DFT results

CaNiF₅ in C2/c; r2SCAN+U; computed smallest direct band-gap energy Eg,dir: 1.82 eV
Ti₂GaC in R-3m, spin-orbit: if heavy; DFT (r2SCAN); minimum over directions of the phonon-limited resistivity ρ at 300 K (r2SCAN, with SOC correction if any): 11.73 μΩ-cm; ratio of worst-direction to best-direction resistivity in r2SCAN, after any SOC correction: 3.54; phonon contribution to the resistivity at 77 K from Ziman's formula with the r2SCAN functional and any spin-orbit coupling (SOC) correction: 1.82 μΩ-cm; temperature coefficient of the phonon-limited resistivity at 300 K (r2SCAN, with any spin-orbit correction): 0.413 % per K; Drude momentum relaxation time of electrons at 300 K in r2SCAN, with any spin-orbit coupling correction included: 19.4 fs; plasma frequency ωp (r²SCAN, with any spin-orbit correction): 4.05 eV
LiMg₄HgSi(112) surface in P4/mmm; DFT (r2SCAN); γ_surf: 0.80 J/m2
WS2 in P63/mmc; HSE06+D3, of the electrons alone, at long wavelengths; refr. index: 3.298; n_max − n_min: 1.116 [measured: refractive index 3.75 (at 1550 nm, in the basal plane, spectroscopic ellipsometry), size of the birefringence 1.31 (roughly, optically negative, for light of 1,550 nm, by spectroscopic ellipsometry, on exfoliated multilayer flakes)]
Ag2ZnIn7 in I4/mmm, (213) surface; DFT (r2SCAN); work function: 4.04 eV
rippite (KNbSi₂O₇); hybrid DFT (HSE06); computed bandgap: 5.27 eV
BaLaMgTaO₆ in C2/m; DFT (r2SCAN); formation energy from the elements: -3.39 eV per atom
Ra2Ge in Pnma; DFT (r2SCAN); density ρ: 6.74 g cm⁻³; energy above the lowest-energy combination of other phases: -51 meV atom⁻¹; energy of cohesion: 2.74 eV per atom; N(EF): 0.01 per eV per atom
AgZnGaS₃ in Cm; perturbation theory (r2SCAN); ε∞ used in AMSET: 6.0
BiAl2Te4 in P4/nnc; DD-r2SCANH with spin-orbit coupling; difference between the lowest direct and fundamental band gaps (E_dir − Eg) in DD-r2SCANH: 0.17 eV
Ca₂Ge₃O₈(31-1) surface in C2/m; DFT (r2SCAN); γ_surf: 0.82 J/m2
LiVO3 in R3c; DFT (r2SCAN); hydrostatic piezoelectric charge coefficient: 8.9 pC/N; algebraically smallest principal piezoelectric strain constant under a polar-axis field: 0.2 pC/N; maximum shear-mode piezoelectric charge coefficient: 190.1 pC/N; maximum thickness-shear electromechanical coupling coefficient k²: 71.9 %
wurtzite cadmium sulfide; r2SCAN+rVV10; aa component of the lattice thermal conductivity tensor at 300 K (BTE with r2SCAN force constants): 10.42 W m-1 K-1; lattice thermal conductivity along the b axis at 300 K (BTE, r2SCAN): 10.42 W m-1 K-1; κL along c at 300 K (r2SCAN-BTE): 11.28 W m-1 K-1; Λ at κ_cum/κL = 0.5 (r2SCAN phonon BTE, 300 K): 89.6 nm; average lattice thermal conductivity κL at 300 K without isotope scattering (Boltzmann transport equation, r2SCAN): 11.14 W m-1 K-1; Γ_4ph/Γ_total of heat-carrying phonons at 300 K (r2SCAN, BTE): 38.4 % [measured: thermal conductivity 14 W/(m K) (greenockite, in the basal plane), thermal conductivity 0.2 W/(cm K), or 20 W/(m K) (wurtzite, along c)]
MgCdZnAs₂ in I4₁/acd; r2SCAN+rVV10; phonon thermal conductivity κph in the direction where it is highest, from the Boltzmann equation with r2SCAN at 300 K: 0.88 W m-1 K-1
CaLu₂O₄ in P2/m; hybrid DFT (HSE06); magnetic moment per atom: 0.00 μB per atom
In3AlGeSiAs4 in Pmn21; r2SCAN+rVV10; formation energy from the elements: -0.31 eV per atom
InTeSe in P2₁/c; a photodiode's simulation (drift-diffusion, with HSE06's gap and carriers and r2SCAN+rVV10's spectrum); bandwidth × quantum efficiency: 0.00 GHz; quantum efficiency η at λ = 940 nm: 0.00 %
Ca₇(CN₂)₃F₈(11-1) surface in P2₁/m; DFT (r2SCAN); γ_surf: 0.56 J/m2
HfSiTe (hafnium silicon telluride) in P4/nmm, spin-orbit: if heavy; the Boltzmann equation for a metal (on r2SCAN's electron-phonon coupling, with PBEsol's spin-orbit correction); phonon-limited electrical resistivity at 300 K (r2SCAN, including any spin-orbit correction): 18.69 μΩ-cm; e-ph-limited resistivity at 300 K, minimised over current direction: 12.81 μΩ-cm; ρ_max/ρ_min over crystal directions: 17.85; electron λ_mfp (300 K, r2SCAN, any SOC correction applied): 15.9 nm; Drude momentum relaxation time of electrons at 300 K in r2SCAN, with any spin-orbit coupling correction included: 21.8 fs; line resistivity at 8 nm linewidth and 300 K (square cross-section, r2SCAN with any spin-orbit coupling correction): 32.3 μΩ-cm
FeSbTe(100) surface in P2₁/c; DFT (r2SCAN); γ_surf: 0.46 J/m2
elpasolite Cs₂KBiF₆; r2SCAN+rVV10; shear modulus of elasticity: 16 GPa; tensile modulus: 43 GPa
LaVO₄ (lanthanum vanadate) in P2₁/c, temperature: 600; Boltzmann equation in r2SCAN; orientationally averaged κ_lat at 600 K from r2SCAN: 1.44 W m-1 K-1; lowest directional κL at 600 K (r2SCAN, phonon BTE): 1.31 W m-1 K-1; κL anisotropy (max/min) at 600 K from the r²SCAN phonon BTE: 1.23; ⟨Γ/ω⟩ (phonon BTE, r2SCAN, 600 K): 6.30 %; wave-like tunneling fraction of the lattice thermal conductivity at 600 K from the Boltzmann transport equation with r2SCAN: 41.00 %
ordered MgTe₀.₅S₀.₅ in P6₃/mmc; an independent-particle absorption spectrum (r2SCAN+rVV10, shifted to HSE06's gap); computed blueshift of the optical absorption onset from the electronic band gap: 1.63 eV; optical anisotropy Δn (589 nm): 0.010; 589 nm refractive index: 2.71
pyrite-type ruthenium diselenide, temperature: 300, mass of: Se, mass: 32.1; Boltzmann equation in r2SCAN, with Se's mass set to 32.1; directionally averaged κL at 300 K from the r2SCAN phonon BTE with one element's mass altered: 25.67 W m-1 K-1; largest eigenvalue of κ_lat (r2SCAN, phonon BTE, T = 300 K, one element's mass altered): 25.67 W m-1 K-1; lowest directional κL at 300 K (r2SCAN, phonon BTE, mass of one element altered): 25.67 W m-1 K-1; κL,max/κL,min at 300 K (r²SCAN, BTE, mass of one element modified): 1.00; orientationally averaged lattice thermal conductivity κl at 300 K with monoisotopic elements and mass substitution on one species (Peierls–Boltzmann equation, r2SCAN): 28.53 W m-1 K-1; average phonon linewidth-to-frequency ratio at 300 K from the r2SCAN Boltzmann transport equation with the mass of one element modified: 0.30 %